{"compound": "rhombohedral CsGeCl₃", "method": "r²SCAN+D4", "volume [Å³/atom]": 31.9}
{"compound": "GdAs", "space_group": "Fm-3m", "experimental value": "volume 25.08 Å³/atom (diffraction)", "method": "LAK", "volume [Å³/atom]": 26.6}
{"compound": "paraelectric SbSI", "experimental value": "volume 29.73 Å³/atom (diffraction)", "method": "r²SCAN0", "volume [Å³/atom]": 31.6}
{"compound": "perovskite OsNaO₃", "method": "HSE06+D3", "volume [Å³/atom]": 10.6}
{"compound": "W₂Na₂O₇", "space_group": "No. 64", "experimental value": "volume 14.36 Å³/atom (diffraction)", "method": "revPBE+D3", "remark": "D3 may have made this false", "volume [Å³/atom]": 14.7}
{"compound": "Ba₅B₃O₉F", "space_group": "No. 62", "experimental value": "volume 16.12 Å³/atom (293 K, diffraction)", "method": "revPBE", "volume [Å³/atom]": 17.3}
{"compound": "MnSn2", "space_group": "I4/mcm", "experimental value": "volume 20.13 Å³/atom (diffraction)", "method": "vdW-DF3-opt2", "volume [Å³/atom]": 19.4}
{"compound": "rock-salt PbSe", "space_group": "No. 225", "experimental value": "volume 28.45 Å³/atom (120 K, diffraction)", "method": "PBE", "volume [Å³/atom]": 30.0}
{"compound": "K2Mo2O7", "space_group": "P-1", "experimental value": "volume 15.79 Å³/atom (diffraction)", "method": "B3LYP", "volume [Å³/atom]": 17.1}
{"compound": "CsCl-type TlCl", "experimental value": "volume 29.68 Å³/atom (diffraction)", "method": "vdW-DF2", "volume [Å³/atom]": 31.6}
{"compound": "hcp Y", "space_group": "No. 194", "experimental value": "volume 33.79 Å³/atom (diffraction)", "method": "r²SCAN0", "volume [Å³/atom]": 34.0}
{"compound": "pyrochlore Hf₂La₂O₇", "space_group": "No. 227", "method": "BEEF-vdW", "volume [Å³/atom]": 14.6}
{"compound": "HfRh3", "space_group": "Pm-3m", "experimental value": "volume 14.96 Å³/atom (diffraction)", "method": "revTPSS", "volume [Å³/atom]": 14.8}
{"compound": "srebrodolskite (Fe₂Ca₂O₅)", "experimental value": "volume 12.38 Å³/atom (diffraction)", "method": "B3LYP", "volume [Å³/atom]": 12.7}
{"compound": "ZrSiS", "space_group": "No. 129", "experimental value": "volume 16.95 Å³/atom (diffraction)", "method": "r²SCAN-L", "volume [Å³/atom]": 17.1}
{"compound": "rock-salt ThN", "space_group": "No. 225", "experimental value": "volume 17.01 Å³/atom (diffraction)", "method": "PBE0", "volume [Å³/atom]": 17.0}